cobalt (Co) [Fm$\bar{3}$m] by LDA -> density of states within about 0.2 eV of the Fermi level 1.217 states/eV per atom, mean Fermi velocity 3.537 10⁵ m/s, spin polarisation near the Fermi level -67.82 %, largest spin moment on one atom 1.561 μB; vs experiment: Co (cubic close-packed (fcc), nanocrystalline, Fm-3m): ordered moment = 1.8 μB (film, 21.6 nm, for Co, 300 K, SQUID magnetometry)
CoAg [P6$_{3}$/mmc] by PBEsol -> formation energy 0.45 eV per atom
B2 TiFe(110), film thickness 10.3 Å by r2SCAN (remark: doubtful) -> work function 4.58 eV
NiTeSe(11$\bar{2}$0) [P3m1], film thickness 5.6 Å by LDA -> work function 5.04 eV